Calculations on SbGa5As6 (P31m, No. 157) with PET-MAD-S 1.6 (machine-learned potential) yield an elastic stiffness constant C44 of 18.31 GPa, a Poisson's ratio νH in the Hill approximation of 0.387, an isotropic aggregate VP of 3.744 km/s, a vt (polycrystal) of 1.608 km/s and a Debye temperature (elastic) of 185.7 K.

With MACE-MPA-0 (machine-learned potential), we obtain for Hf5CB4 (R-3m, No. 166) an elastic stiffness constant C44 of 141.6 GPa, a Poisson's ratio νH in the Hill approximation of 0.280, an isotropic aggregate VP of 5.344 km/s, a vt (polycrystal) of 2.955 km/s and a Debye temperature (elastic) of 407.1 K.

With r²SCAN, we obtain for MgZr2N3Cl (P4/mmm, No. 123) an elastic stiffness constant C44 of 20.47 GPa and a Poisson's ratio νH in the Hill approximation of 0.319.

With PET-OMAD-S (machine-learned potential), we obtain for Hf3Si3N8 (P-6, No. 174) an elastic stiffness constant C44 of 50.22 GPa, a Poisson's ratio νH in the Hill approximation of 0.346, an isotropic aggregate VP of 5.788 km/s, a vt (polycrystal) of 2.806 km/s and a Debye temperature (elastic) of 395.4 K.

Calculations on Ag2SeS (R-3m) with PET-OMat-S (machine-learned potential) yield an elastic stiffness constant C44 of 28.67 GPa, a Poisson's ratio νH in the Hill approximation of 0.389, an isotropic aggregate VP of 3.906 km/s, a vt (polycrystal) of 1.666 km/s and a Debye temperature (elastic) of 207.8 K.

With PBEsol, we obtain for TaAs (I41md) an elastic stiffness constant C44 of 96.53 GPa, a Poisson's ratio νH in the Hill approximation of 0.276, an isotropic aggregate VP of 5.116 km/s, a vt (polycrystal) of 2.844 km/s and a Debye temperature (elastic) of 366.1 K.

With PET-OMat-S (machine-learned potential), we obtain for Mn6SnGeC2 (P4/mmm, No. 123) an elastic stiffness constant C44 of 49.07 GPa.

With PET-OMat-S (machine-learned potential), we obtain for Li8TiO6 (P6_3cm, No. 185) an elastic stiffness constant C44 of 57.60 GPa, a Poisson's ratio νH in the Hill approximation of 0.228, an isotropic aggregate VP of 7.756 km/s, a vt (polycrystal) of 4.601 km/s and a Debye temperature (elastic) of 710.3 K.

With PBE, we obtain for Au (Fm-3m) an elastic stiffness constant C44 of 29.36 GPa, a Poisson's ratio νH in the Hill approximation of 0.433, an isotropic aggregate VP of 3.080 km/s, a vt (polycrystal) of 1.062 km/s and a Debye temperature (elastic) of 137.4 K. In the lab, Au (Fm-3m) shows a C44 of 42.1 GPa (cubic, single crystal), a Poisson's ratio of 0.42 (hard drawn), a longitudinal speed of sound of 3240 m/s, or 3.24 km/s (293 K, hard-drawn), a transverse speed of sound of 1200 m/s (293 K, hard-drawn) and a Debye temperature of 162 K (fcc).

With PET-OMat-S (machine-learned potential), we obtain for InScN2 (R3m, No. 160) an elastic stiffness constant C44 of 43.01 GPa, a Poisson's ratio νH in the Hill approximation of 0.332, an isotropic aggregate VP of 6.175 km/s, a vt (polycrystal) of 3.099 km/s and a Debye temperature (elastic) of 416.3 K.

With SevenNet-l3i5 (machine-learned potential), we obtain for alpha-LiAlO2 (R-3m) an elastic stiffness constant C44 of 54.17 GPa, a Poisson's ratio νH in the Hill approximation of 0.236, an isotropic aggregate VP of 8.919 km/s, a vt (polycrystal) of 5.245 km/s and a Debye temperature (elastic) of 854.8 K. Experiment gives LiAlO2 (phase not stated) a Debye temperature of 676 K (calorimetric, low-temperature heat capacity).

With MACE-MPA-0 (machine-learned potential), we obtain for GaBP2 (R3m, No. 160) an elastic stiffness constant C44 of 44.41 GPa.

With SevenNet-0 (machine-learned potential), we obtain for LuAl3O6 (R3, No. 146) an elastic stiffness constant C44 of 95.78 GPa, a Poisson's ratio νH in the Hill approximation of 0.280, an isotropic aggregate VP of 7.301 km/s, a vt (polycrystal) of 4.034 km/s and a Debye temperature (elastic) of 626.6 K.

Calculations on Au2Cu2InSb (I4mm, No. 107) with MACE-MPA-0 (machine-learned potential) yield an elastic stiffness constant C44 of 18.55 GPa, a Poisson's ratio νH in the Hill approximation of 0.387, an isotropic aggregate VP of 3.113 km/s, a vt (polycrystal) of 1.337 km/s and a Debye temperature (elastic) of 168.9 K.

With PET-OMAD-S+D3(BJ) (machine-learned potential), we obtain for WZ InAs an elastic stiffness constant C44 of 20.88 GPa, a Poisson's ratio νH in the Hill approximation of 0.321, an empirical Vickers hardness estimate of 3.603 GPa, an isotropic aggregate VP of 3.961 km/s, a vt (polycrystal) of 2.036 km/s and a Debye temperature (elastic) of 225.2 K. As measured, InAs (F-43m) has a Poisson's ratio of 0.282 (isotropic average of measured elastic constants), a nanoindentation hardness of 5 GPa, a longitudinal speed of sound of 4.28 km/s, a transverse speed of sound of 2.35 km/s and a Debye temperature of 249 K (bulk value).

With PBE, we obtain for Co3TlN (Pm-3m, No. 221) an elastic stiffness constant C44 of 81.07 GPa, a maximum local spin moment of 0.989 Bohr magnetons, a Poisson's ratio νH in the Hill approximation of 0.310, an isotropic aggregate VP of 5.133 km/s, a vt (polycrystal) of 2.694 km/s and a Debye temperature (elastic) of 394.8 K.